DFT results

[r²SCAN] CaSb2O4 (I4/mmm, #139): volume = 15.1 Å³ per atom
[HSE] NaHSe (Cc): computed Eg = 3.63 eV
[HSE] RbCuF6 (R-3m, #166), at the lattice parameters of RbAgF6: mean distance to the closest neighbouring atom = 1.935 Å, Cu-site bond length averaged over the 6 nearest neighbours = 1.765 Å
[GGA-PBEsol] TaGe2 (Pnma), +0.5% uniaxial strain along [100]: volume = 16.6 Å³ per atom [experimental value: unstrained TaGe2 (P6222): volume 15.79 Å³/atom (diffraction)]